* In2AlAs2Sb [Imm2], +0.75% shear strain between [010] and [001]: mBJ calculated energy gap 0.55 eV
* paraelectric hexagonal yttrium manganate: PBE V/N 12.7 Å3/atom [measured: YMnO3 (P63cm): volume 12.52 Å³/atom (200 K, diffraction)]
* SnZnAc2 [Fm-3m]: PET-OMat-S (machine-learned potential) longitudinal wave velocity of the polycrystalline aggregate 2.784 km s⁻¹, polycrystalline shear wave velocity 1.413 km s⁻¹, θD from the mean sound velocity 148.1 K
* ZnCdGe2O6 [R3]: PBEsol (remark: doubtful: it includes the strain energy of another functional's geometry) E_f -1.56 eV per atom
* W2GeSi3 [Amm2], +0.8% (001) biaxial strain: PBEsol largest W–ligand distance in the first coordination shell 2.689 angstrom, strain along the (001) plane normal -0.307 %
* Mn2IrCu [C2/m], on the lattice of Mn2IrPd: PBE (remark: doubtful: the average over energy may be far from the value at the Fermi level itself, and can even change the other way) DOS near EF (about ±0.4 eV) 0.974 states/eV per atom
* vanadium(IV) oxide [I41/amd]: PBEsol DOS near EF (about ±0.2 eV) 0.652 states/eV per atom, spin polarization near the Fermi level 99.17 %, largest atomic spin magnetic moment 1.220 Bohr magnetons
* InRuZrMg [F-43m]: PBEsol calculated energy gap 0.00 eV
* MoTiN2 [P-6m2]: optB88-vdW E_f -1.15 eV per atom
* TiBaTe3 [P63/mmc], -2% (0001) biaxial strain: PET-MAD-S 1.6 (machine-learned potential) V/N 31.1 Å3/atom
* Ni2YP2 [I4/mmm]: PBE DOS near EF (about ±0.2 eV) 0.298 states/eV per atom
* PdCo3Fe4 [Im-3m], under uniaxial strain of +1.5% in the [111] direction: LDA V/N 11.3 Å3/atom
* PdFeMn2 [P4/mmm]: PBEsol density of states at the Fermi level 0.723 states/eV per atom, Fermi-surface average of vF 2.724 10⁵ m/s, spin polarization near the Fermi level 53.18 %, largest atomic spin magnetic moment 3.030 Bohr magnetons
* Cs2HgS2O6 [R-3m]: PBEsol E_f -1.42 eV per atom
* Zr2Br5Cl3 [P1], +1.2% (010) biaxial strain: LDA calculated minimum direct band gap 2.662 eV
* Hg2SeTe [R3m]: HSE06 calculated energy gap 0.00 eV
* Al3Ga3As2PSb3 [P31c]: PBE V/N 26.1 Å3/atom
* Cs2CuNbSe4 [Fddd], +3% uniaxial strain along [001]: PBEsol largest Se–ligand distance in the first coordination shell 2.424 angstrom, ⟨ε⊥⟩ -0.612 %
* AlB2N3 [P63/mmc]: r2SCAN calculated minimum direct band gap 2.880 eV
* In2AsSb [P-4m2]: PBE V/N 33.0 Å3/atom
* Al2Ga4SbAs5 [P3m1]: GFN1-xTB (tight binding) C44 20.95 GPa, isotropic Poisson ratio (VRH) 0.353, empirically predicted hardness HV 2.901 GPa, longitudinal wave velocity of the polycrystalline aggregate 4.216 km s⁻¹, polycrystalline shear wave velocity 2.007 km s⁻¹, θD from the mean sound velocity 232.8 K
* InLi2 [Cmcm]: PBE DOS near EF (about ±0.2 eV) 0.286 states/eV per atom, arithmetic mean of the Voigt and Reuss shear moduli 18.24 GPa, isotropic Young's modulus in the Voigt–Reuss–Hill (VRH) scheme 45.17 GPa, isotropic Poisson ratio (VRH) 0.238, longitudinal wave velocity of the polycrystalline aggregate 3.741 km s⁻¹, polycrystalline shear wave velocity 2.193 km s⁻¹
* Sn2Ir [Fm-3m]: PET-OMat-S (machine-learned potential) V/N 22.2 Å3/atom [measured: volume 21.22 Å³/atom (diffraction)]
* HfSSe [C2/m], strained +1.2% in shear between [010] and [100]: PBE+D3(BJ) (remark: doubtful) me* 0.42 m_0